DFT results

Formula; Space group; Method; Calculated bandgap [eV]; measured
PtAlSi; F-43m; r²SCAN; 0.0; -
beryllium aluminum vanadium oxide (Be4Al5V3O16); Pm, #6; r2SCAN+U; 1.2; -
TlCu2AsS4; I-42m, #121; HSE06; 1.3; -
MgInO2; P3; r²SCAN; 0.0; -
Zr3In2B4; P-3m1; r²SCAN; 0.0; -
scandium magnesium silicide (Sc3MgSi); I4/mmm, #139; r²SCAN; 0.0; -
LiSiB6; Cmce, #64; HSE06; 2.4; -
K2P7I11; P1; r2SCAN+rVV10; 1.9; -
aluminum germanide (Al6Ge); P21/m, #11; r²SCAN; 0.0; -
strontium bismuth telluride (Sr4Bi2Te); I-42d, #122; optB86b-vdW; 1.0; -
Bi4GeSe4; P-3m1, #164; r2SCAN+D4; 0.0; -
V2O5; C2/m; r²SCAN; 2.4; V2O5 (Pmmn): optical gap 2.31 eV (powder, diffuse reflectance)
Y2SnSe4; Cmc21; HSE06; 1.7; -
aluminum tantalum niobium oxide (Al4TaNb3O16); P2, #3; HSE06; 4.3; -
zirconium oxide (ZrO2); P4/n, #85; HSE06; 5.0; ZrO2 (phase not stated): band gap 5.8 eV (indirect)
intermetallic MgNiAl5; Pmma, #51; r²SCAN; 0.0; -
Zr5GaBi; Pnma; r²SCAN; 0.0; -
lithium beryllium chloride (Li2BeCl4); Pnma, #62; evGW0; 10.0; -
K3NaCd2Bi2O; Immm; r²SCAN; 0.0; -
Li8TeCl6; Fm-3m, #225; HSE06; 2.2; -
titanium ruthenium oxide (Ti2RuO6); Pmn21, #31; r2SCANh; 1.2; -
AgMg2(PO4)2; I4cm, #108; HSE06; 2.4; -
indium silicide (In7Si2); P21/m, #11; r²SCAN; 0.0; -
indium thorium molybdenum nitride (InThMo2N5); P21/m, #11; r²SCAN; 0.0; -
TiO(NO3)2; P-3; r2SCAN+rVV10; 1.8; -
bismuth manganese oxide (BiMnO3); P21/c, #14; r2SCAN+U; 0.3; BiMnO3 (monoclinic distorted perovskite, C2/c): band gap 0.9 eV (powder, soft X-ray emission and absorption)
Cu3PSe4; Pmn21; HSE06; 1.1; band gap 1.4 eV (powder, 295 K, diffuse reflectance)
ScNbFe2SiP; P4/nmm, #129; r²SCAN; 0.0; -
intermetallic ZrCoPd2; Pc, #7; r²SCAN; 0.0; -
calcium cadmium oxide (CaCd4O5); I4/m, #87; HSE06; 1.6; -
Re2BrCl7; P2/c, #13; HSE06; 2.4; -
Al2SiO5; Pnnm; HSE06; 6.8; band gap 9.2 eV (andalusite, 300 K, normal-incidence specular reflectance)